1. D022 HfAl3: LDA+SOC density of states within about 0.2 eV of the Fermi level 0.325 states/eV per atom, mean Fermi velocity 6.295 10⁵ m/s
2. defect chalcopyrite CdIn2Te4: GGA-PBE (remark: doubtful) static dielectric constant 13.2
3. Ba3ZrSn2O9 (No. 164): MACE-MPA-0 (machine-learned potential) bulk modulus 136 GPa
4. HgInSSe (No. 187): r²SCAN+D3(BJ) (remark: doubtful: it includes the strain energy of another functional's geometry) formation energy -0.32 eV/atom
5. LaYTi2S6 (No. 225): SevenNet-0 (machine-learned potential) volume 19.5 Å³/atom
6. SrCuOSe (Cmcm): GGA-PBEsol formation energy -1.29 eV/atom
7. ordered Cd0.5Mg0.5Se (No. 156): HSE06@PBE theoretical band gap 2.24 eV
8. AgAuS (No. 63): GGA-PBEsol (remark: doubtful: the gap is so narrow that the bands may be inverted) hole mass (harmonic mean over directions) 0.085 m_e
9. L12-ordered NiPt3, (110) plane strained biaxially by -3.6%: PBE+rVV10L density of states within about 0.4 eV of the Fermi level 1.402 states/eV per atom, largest spin moment on one atom 0.795 μB
10. wurtzite MgTe (No. 186), (0001) plane strained biaxially by -1%: GGA-PBE volume 34.1 Å³/atom; vs observed: unstrained MgTe (P63mc): volume 33.00 Å³/atom (diffraction)
11. PbMn2GeO6 (No. 99): GGA-PBE theoretical band gap 0.00 eV
12. Ga4Se3S (P3m1), -3.6% biaxial strain in the (0001) plane: PBE+D3(BJ) strain normal to the (0001) plane 2.105 %
13. Nb2Mo2S5Se3, sheet: PW91 (remark: doubtful) work function 5.85 eV
14. SrSnO3 (R-3), -3% uniaxial strain along [0001]: LAK volume 14.7 Å³/atom; vs observed: unstrained SrSnO3 (Pnma): volume 13.13 Å³/atom (diffraction)
15. TmMn2Si (No. 194): GGA-PBE volume 15.4 Å³/atom
16. ZrN (P63/mmc), -4.5% biaxial strain in the (0001) plane: PET-OMat-S (machine-learned potential) energy relative to the unstrained cell 85.47 meV/atom, mean in-plane stress, positive in tension -26.55 GPa